{"compound": "Ga₃PAsSb(112̄0) slab", "space_group": "P3m1, No. 156", "system": "6.1 Å thick", "method": "BLYP", "electron affinity [eV]": 4.3}
{"compound": "MoW₂N₃", "space_group": "R32, No. 155", "system": "neutral N monovacancy (V_{N}), 24 atoms per supercell", "method": "DFT-PBE", "density of states within about 0.4 eV of the Fermi level [states/eV per atom]": 0.460}
{"compound": "MnWCoNi", "space_group": "Fmmm, No. 69", "method": "DFT (LDA)", "formation energy [eV per atom]": 0.0}
{"compound": "Sb4Se3Te3", "space_group": "C2/m", "system": "(010) surface, 4.1 Å film", "method": "DFT-PBEsol", "surface energy [J/m²]": 0.2}
{"compound": "NbSiC₂", "space_group": "P3m1, No. 156", "system": "Ta replacing Nb (Ta_{Nb}) (site 2 of 2), 1 out of 8", "method": "DFT-PBEsol", "density of states within about 0.4 eV of the Fermi level [states/eV per atom]": 0.281}
{"compound": "yttrium niobate (YNbO₄)", "space_group": "P2/c, No. 13", "system": "Zr replacing Y (Zr_{Y}), 1 out of 4", "method": "DFT-PBEsol", "calculated widest gap near the Fermi level [eV]": 3.265, "calculated gap between filled and empty levels [eV]": 0.000, "experiment": "undoped YNbO4 (C2/c): band gap = 4.1 eV (powder, absorption edge and luminescence excitation)"}
{"compound": "alpha-CsCl", "space_group": "Pm-3m", "method": "DFT-PBEsol", "hole mass (harmonic mean over directions) [m_e]": 1.247}
{"compound": "LaBiOSe₂(100) slab", "space_group": "P4/nmm, No. 129", "system": "8.2 Å thick", "method": "DFT-PBEsol", "surface energy [J/m²]": 0.5}
{"compound": "Bi₄Sb₂Te₉", "space_group": "C2/m, No. 12", "method": "HSE06@PBE", "calculated band gap [eV]": 0.4}
{"compound": "pyrite-type palladium diselenide", "system": "Ag replacing Pd (Ag_{Pd}), 1 out of 8", "method": "DFT-PBE", "substitution energy [eV]": 0.6}
{"compound": "vanadium(III) chloride (VCl₃)", "space_group": "R3̄, No. 148", "system": "isolated sheet, 1-layer", "method": "PBE+D3(BJ)", "calculated band gap [eV]": 0.0, "experiment": "VCl3 (R-3): band gap = 2.08 eV (film, 1 layer, 4.3 K, scanning tunnelling spectroscopy)"}
{"compound": "PtPdSi2", "space_group": "P21/m", "system": "neutral Si interstitial, 32-atom cell", "method": "DFT-PBE", "density of states within about 0.4 eV of the Fermi level [states/eV per atom]": 0.305}
{"compound": "MnSiSb₂(112̄0) slab", "space_group": "P3m1, No. 156", "system": "6.0 Å thick", "method": "DFT (LDA)", "work function [eV]": 5.0}
{"compound": "caesium dichloroiodide (CsICl₂)", "space_group": "R3̄m, No. 166", "system": "neutral antisite Cl on the I sublattice (Cl_{I}), 32 atoms per supercell", "method": "DFT (LDA)", "mean outward shift of the defect site's first shell of neighbours [Å]": -0.247, "largest shift of a host atom [Å]": 0.247}
{"compound": "ZrNCl", "space_group": "R-3m", "system": "neutral O interstitial, 24-atom cell", "method": "PBE+D3(BJ)", "calculated widest gap near the Fermi level [eV]": 1.828, "calculated gap between filled and empty levels [eV]": 1.828, "experiment": "undoped ZrNCl (R-3m): band gap = 2.5 eV"}
{"compound": "Ge₂SiN₄(010) slab", "space_group": "P2₁/m, No. 11", "system": "6.0 Å thick", "method": "DFT (LDA)", "calculated smallest direct gap [eV]": 1.402}
{"compound": "Ga₂NAs(112̄0) slab", "space_group": "P3m1, No. 156", "system": "3.6 Å thick", "method": "DFT-PBE", "electron affinity [eV]": 3.1}
{"compound": "full-Heusler LiIrGa₂(110) slab", "system": "4.3 Å thick", "method": "DFT-PBEsol", "density of states within about 0.2 eV of the Fermi level [states/eV per atom]": 0.399}
{"compound": "C54 titanium disilicide(001) slab", "space_group": "Fddd, No. 70", "system": "10.6 Å thick", "method": "DFT-PBE", "density of states within about 0.2 eV of the Fermi level [states/eV per atom]": 0.563}
{"compound": "CdCl2-type cobalt(II) chloride", "system": "isolated sheet, 3-layer", "method": "r2SCAN+rVV10", "ionization energy [eV]": 6.9}
{"compound": "LaBi₂(110) slab", "space_group": "Cmce, No. 64", "system": "4.6 Å thick", "method": "vdW-DF-cx", "remark": "doubtful", "work function [eV]": 3.9}
{"compound": "TiCoCuAl", "space_group": "P4mm", "system": "(110) surface, 7.9 Å film", "method": "RPBE", "surface energy [J/m²]": 1.7}
{"compound": "PtSSe", "system": "sheet", "method": "HSE06@PBE", "calculated band gap [eV]": 2.1}
{"compound": "chalcopyrite cadmium germanium arsenide(110) slab", "system": "6.4 Å thick", "method": "hybrid DFT (HSE06)", "ionization energy [eV]": 5.5}